Computed values

Experimentally, unstrained Cu2ZnSnS4 (I-4) has a volume of 20.02 Å³/atom (293 K, diffraction).
Q: What does DFT-HSE06 give for kesterite-type Cu₂ZnSnS₄ (+2.4% (110) biaxial strain)?
A: The mean atomic volume is 21 Å3/atom.

Task: estimate the DFT-PBEsol result for ZrNb₂VN₄ (P2/m) (opposite spins on successive (010) layers).
Answer: mean atomic volume 10 Å3/atom

Task: estimate the DFT-PBEsol result for Mg₂GeSn₃O₆ (Cm).
Answer: mean atomic volume 17 Å3/atom

Task: estimate the PET-OMat-S (machine-learned potential) result for PtPd₂NiGe₄ (Pm) (ε_[001] = +3%, uniaxial).
Answer: mean atomic volume 16 Å3/atom

Task: estimate the DFT-PBEsol result for W₃Ta₂MoAl₂ (Pm).
Answer: mean atomic volume 16 Å3/atom

When PbTiO3 (P4mm) is measured, the volume is 12.63 Å³/atom (diffraction).
Q: What does DFT-PBEsol give for cubic perovskite PbTiO₃?
A: The mean atomic volume is 12 Å3/atom.

Experiment gives C4H9NO4S (Pc) a volume of 9.66 Å³/atom (133 K, diffraction).
Task: estimate the SevenNet-l3i5+D3(BJ) (machine-learned potential) result for C4H9NO4S (Pc).
Answer: mean atomic volume 10 Å3/atom

Task: estimate the DFT-r2SCAN result for Pb₂Cd₃S₄Se (R3m).
Answer: mean atomic volume 30 Å3/atom

Q: What does SevenNet-0 (machine-learned potential) give for InAl₅P₂As₄ (P3m1)?
A: The mean atomic volume is 23 Å3/atom.

Task: estimate the PET-OMAD-S (machine-learned potential) result for ordered MgAs₀.₅P₃.₅ (P1) (ε_[001] = -2%, uniaxial).
Answer: mean atomic volume 20 Å3/atom

Q: What does vdW-DF2 give for SeO₂Cl₂ (Fdd2)?
A: The mean atomic volume is 23 Å3/atom.

Task: estimate the SevenNet-0 (machine-learned potential) result for ZnAl₅ (Cmmm).
Answer: mean atomic volume 16 Å3/atom